First-principles data

- PrNi4In (space group F-43m): DFT (r2SCAN) average volume per atom 14.9 Å^3/atom
- CsSbO2 (space group C2/c, #15): r2SCAN+rVV10 average volume per atom 23.1 Å^3/atom
- CsInSiF6 (space group F-43m, #216): DFT (r2SCAN) average volume per atom 18.2 Å^3/atom
- W2MoC3 (space group P-62m): DFT (r2SCAN) average volume per atom 10.4 Å^3/atom
- YAgO2 (space group R-3m, #166): DFT (r2SCAN) average volume per atom 16.5 Å^3/atom
- Ba2CuNiN2 (space group P21/c): DFT (r2SCAN) average volume per atom 20.7 Å^3/atom
- Cs4PbCl6 (space group R-3c, #167): r2SCAN+rVV10 average volume per atom 37.0 Å^3/atom
- K3RhF6 (space group P2_1/c, #14): DFT (r2SCAN) average volume per atom 16.7 Å^3/atom
- PrPd2H2 (space group P6/mmm): DFT (r2SCAN) average volume per atom 13.7 Å^3/atom
- ScAlO3 (space group P6_3/mmc, #194): r2SCAN+rVV10 average volume per atom 10.3 Å^3/atom; vs expt.: ScAlO3 (Pnma): volume 9.30 Å³/atom (diffraction)
- PbGd2I2 (space group P-3m1, #164): r2SCAN+rVV10 average volume per atom 36.4 Å^3/atom
- Li3AgRe4O8F16 (space group Pmm2): r2SCAN+rVV10 average volume per atom 12.9 Å^3/atom
- TlBiO2(NO3)2 (space group P2221): r2SCAN+rVV10 average volume per atom 11.8 Å^3/atom
- Y3S2F5 (space group R-3m, #166): DFT (r2SCAN) average volume per atom 17.6 Å^3/atom
- Zr3Mo2Al3B (space group P6_3/mcm, #193): DFT (r2SCAN) average volume per atom 16.7 Å^3/atom
- RbTa2AsS2 (space group P6_3/mmc, #194): r2SCAN+rVV10 average volume per atom 19.5 Å^3/atom